{"formula": "Cd2SeS", "sg": "Cm", "xc": "DFT (PBEsol)", "transverse acoustic velocity vT in polycrystalline form [km/s]": 1.733, "Debye temperature derived from elastic moduli [K]": 195.2}
{"formula": "In2GaAlN4", "sg": "P-42m", "xc": "DFT (PBEsol)", "transverse acoustic velocity vT in polycrystalline form [km/s]": 3.533, "Debye temperature derived from elastic moduli [K]": 499.1}
{"formula": "4H-zinc monosulfide", "sg": "P6_3mc", "case": "started as P63mc", "xc": "DFT (PBEsol)", "transverse acoustic velocity vT in polycrystalline form [km/s]": 2.861, "Debye temperature derived from elastic moduli [K]": 355.4, "measured": "ZnS (F-43m): transverse speed of sound = 2.78 km/s (from the shear modulus and density); ZnS (phase not stated): Debye temperature = 336 K (from elastic constants extrapolated to 0 K)"}
{"formula": "Nb2FeRuSb2", "sg": "P-4m2", "xc": "PET-OMAD-S (machine-learned potential)", "transverse acoustic velocity vT in polycrystalline form [km/s]": 2.760, "Debye temperature derived from elastic moduli [K]": 350.7}
{"formula": "K2HCl", "sg": "P4/mmm", "xc": "DFT-LDA", "transverse acoustic velocity vT in polycrystalline form [km/s]": 2.529, "Debye temperature derived from elastic moduli [K]": 283.2}
{"formula": "Na7LiSe4", "sg": "P-43m", "xc": "DFT (PBEsol)", "transverse acoustic velocity vT in polycrystalline form [km/s]": 2.354, "Debye temperature derived from elastic moduli [K]": 266.8}
{"formula": "cadmium monosulfide", "sg": "P6_3/mmc", "xc": "PBE+D3(BJ)", "transverse acoustic velocity vT in polycrystalline form [km/s]": 1.614, "Debye temperature derived from elastic moduli [K]": 198.6, "measured": "CdS (hexagonal, class 6mm, P63mc): transverse speed of sound = 1800 m/s (piezoelectrically stiffened shear mode v4D); CdS (wurtzite, P63mc): Debye temperature = 215 K (calorimetric, low-temperature limit)"}
{"formula": "TiMoN2", "sg": "Imm2", "case": "-2.4% biaxial strain in the (001) plane", "xc": "DFT (PBEsol)", "transverse acoustic velocity vT in polycrystalline form [km/s]": 6.010, "Debye temperature derived from elastic moduli [K]": 943.1}